formula  space group  system  experimental value  functional  remark  result
Hg2 Mg1 S4 Zn1  I-42m  -  -  BEEF-vdW  -  calculated band-gap energy 0.9 eV
S4 Se1 Sr5  C2/m  -  -  r2SCAN meta-GGA  -  ΔH_f -2.5 eV atom⁻¹
N2 O1 Sr3 Zn1  P4/mmm  -  -  LAK  -  direction-averaged hole mass m_h (harmonic mean) 0.715 m₀
Ba1 S1 Se2  P-42_1m  -  -  PBEsol+D3  -  calculated band-gap energy 0.9 eV
Sr4GeTeI2  P2/m  -1.5% uniaxial strain along [100]  -  PBEsol+D3(BJ)  -  V/N 35 Å3/atom
Fe2Ni2In  R-3m  -  -  DFT-LDA  -  electronic DOS in a window of about ±0.2 eV centered on the Fermi energy 1.057 states/eV per atom; spin polarization near E_F -64.22 %; maximum atom-resolved spin moment 2.797 μ_B
Hf1 Zn3  P4/mmm  -  -  HSEsol+SOC  -  electronic DOS in a window of about ±0.2 eV centered on the Fermi energy 0.359 states/eV per atom
Cs3 P1 S3  R3m  +1.5% strain applied along the [1-100] axis  -  r2SCAN meta-GGA  -  unit-cell parameter a 11.01 Å; lattice constant c 6.998 Å; density ρ 3.600 g/cc; average nearest-neighbor distance ⟨d_NN⟩ 2.700 Å; minimum distance from Cs to its nearest neighbors 3.461 Å; longest Cs bond length in the first coordination shell 4.455 Å
barium zinc oxide  Cmcm  biaxially strained by +1% in the (010) plane  -  N12-SX  -  calculated lowest direct bandgap 3.899 eV
Ir1 Pd7  Fm-3m  -  -  HSE03  -  calculated band-gap energy 0.0 eV
Au3 Zr2  P4/nmm  -  -  MACE-MPA-0 (machine-learned potential)  -  V/N 20 Å3/atom
B1 Hf5 N4  I4/m  under 6 GPa pressure  -  HSE06 hybrid DFT  -  V/N 12 Å3/atom
ScCo2B2  Fddd  -  -  HSE12s  -  electronic DOS in a window of about ±0.2 eV centered on the Fermi energy 0.321 states/eV per atom
TiWCu  P4/nmm  -  -  DFT-LDA  doubtful: it includes the strain energy of another functional's geometry  ΔH_f -0.1 eV atom⁻¹
C4 V3 Zr1  Pmm2  fixed TiV3C4 cell  -  r2SCAN meta-GGA  without LO-TO splitting  highest phonon wavenumber at q = 0 (without LO–TO splitting) 766 cm-1
C1 N1 Nb1 V1  R-3m  -  -  DFT (PBEsol)  -  bulk modulus 315 GPa
zinc metasilicate  R3c  -  ZnSiO3 (phase not stated): formation enthalpy = -306.95 kcal/mol, or -2.6621 eV/atom (298 K)  DFT-LDA  doubtful: it includes the strain energy of another functional's geometry  ΔH_f -2.5 eV atom⁻¹
CsCl-type ruthenium monosilicide  -  -  -  DFT (PBEsol)  -  ν_VRH 0.306; longitudinal sound velocity v_l (polycrystalline) 7.157 km/s; aggregate shear-wave velocity V_S 3.784 km/s; Debye characteristic temperature from elastic data 545.2 K
SrThBr6  C2/m  -  -  r²SCAN+rVV10  doubtful: it includes the strain energy of another functional's geometry  ΔH_f -2.3 eV atom⁻¹
RuAl7  Fmmm  -  -  DFT (PBEsol)  -  softest optical mode frequency at q = 0 (negative if unstable) 139.1 cm-1; λ 0.427; electronic mean free path at T = 300 K 9.398 nm
ZnV2O6  C2  -  -  DFT (PBEsol)  -  softest optical mode frequency at q = 0 (negative if unstable) 54.55 cm-1; long-wavelength refractive index n_∞ averaged over polarisation directions 2.147
Bi1 In1 O2 S1  P4mm  fixed BiGaO2S cell  -  HSE06 hybrid DFT  -  calculated band-gap energy 2.7 eV
Hg2 Pt3  P-3m1  -  -  AM05  -  electronic DOS in a window of about ±0.2 eV centered on the Fermi energy 0.676 states/eV per atom
orthorhombic OsB2  Pmmn  at 1.5 GPa  OsB2 (Pmmn) at ambient pressure: volume = 9.14 Å³/atom (diffraction)  revTPSS  -  V/N 9 Å3/atom
Si2CGe  P-4m2  -  -  GFN1-xTB (tight binding)  -  V/N 16 Å3/atom
HgIn2Te3Se  Cm  -  -  r²SCAN+D3(BJ)  -  ΔH_f -0.4 eV atom⁻¹
Fe1 Mn1 Ni10  C2/m  -  -  MACE-MPA-0 (machine-learned potential)  -  isotropic shear modulus μ (Hill approximation) 95.33 GPa; Hill Young's modulus E_H 246.3 GPa; ν_VRH 0.292; longitudinal sound velocity v_l (polycrystalline) 6.124 km/s; aggregate shear-wave velocity V_S 3.321 km/s; Debye characteristic temperature from elastic data 493.5 K
Mg5TiGa2  C222  -  -  PBEsol+DMFT  -  calculated band-gap energy 0.0 eV
In1 Zr2  P6_3/mmc  -  -  GAM  -  ΔH_f -0.2 eV atom⁻¹
Cs2KRbAu4Se4  Imm2  -1% uniaxial strain along [100]  -  DFT (PBEsol)  -  V/N 33 Å3/atom
Ge1 Sn3 V4  Amm2  -  -  HSE06 hybrid DFT  -  calculated band-gap energy 0.0 eV
Ba4GeP  P4/mmm  +5.4% shear strain between [110] and [001]  -  OFR2  -  electronic DOS in a window of about ±0.2 eV centered on the Fermi energy 0.669 states/eV per atom; strain energy 1.831 meV atom⁻¹; shearing stress (τ) 0.376 GPa